BaPtGe3 (I4mm): theory against experiment

Lattice constant c. Calculations give 10.25 Å with r2SCAN. In the lab it is 10.234 Å (293 K, Guinier powder XRD).

Volume. Calculations give 21.14 Å³/atom with PET-OMAD-S (machine-learned potential), 22.59 Å³/atom with LAK, 21.37 Å³/atom with r2SCAN+rVV10, 20.64 Å³/atom with LDA, 21.61 Å³/atom with r2SCAN+SOC, 22.23 Å³/atom with MACE-MPA-0 (machine-learned potential), 21.49 Å³/atom with HSE06, 21.66 Å³/atom with r2SCAN, 21.91 Å³/atom with SOGGA11, 22.48 Å³/atom with optPBE-vdW, 21.09 Å³/atom with PBEsol, 21.62 Å³/atom with PET-MAD-S 1.6 (machine-learned potential), 21.18 Å³/atom with HISS+SOC and 22.15 Å³/atom with PBE. Experiment gives 21.31 Å³/atom (293 K, diffraction).

Lattice constant a. Calculations give 4.596 Å with r2SCAN. Experiment gives 4.564 Å (293 K, Guinier powder XRD).